First-principles data

LaCo2As2 (space group I4/mmm) was studied in PBEsol, where its mean atomic volume equals 16.7 Å³/atom. As measured, it has a volume of 17.21 Å³/atom (298 K, diffraction). AuNi3 (space group Pm-3m) was studied in PBE (remark: without LO-TO splitting), where its highest phonon wavenumber at q = 0 (without LO–TO splitting) equals 238 cm^-1. Cd1 Pb1 Si1 Te4 (space group #160) was studied in SevenNet-l3i5 (machine-learned potential), where its G_H equals 10.26 GPa, its E_Hill equals 28.09 GPa, its elastic tensor component C11 equals 53.62 GPa, its elastic tensor component C12 equals 25.40 GPa, its elastic tensor component C13 equals 28.07 GPa and its elastic tensor component C33 equals 52.50 GPa. Within r2SCAN, hafnium(IV) silicate (HfSiO4) (space group #113) is found to have a theoretical E_g of 3.72 eV. As measured, HfSiO4 (amorphous) has a band gap of 6.0 eV. Within r2SCAN, silicon(IV) oxide (SiO2) (space group #152) (under biaxial strain of +1.2% in the (0001) plane) is found to have an energy difference ΔE with respect to the unstrained lattice of 1.009 meV/atom and a direction-averaged in-plane stress σ_ip (positive for tension) of 1.053 GPa. Within PW91, Br6 P1 Tl3 (space group #225) (pressure: 0.5 GPa) is found to have a theoretical E_g^dir of 0.515 eV. ordered Ga0.75Al0.25As (space group #25) was studied in PBE, where its mean atomic volume equals 23.9 Å³/atom. Hf1 Hg2 Se4 (space group #82) was studied in RPBE, where its B_0 equals 17 GPa.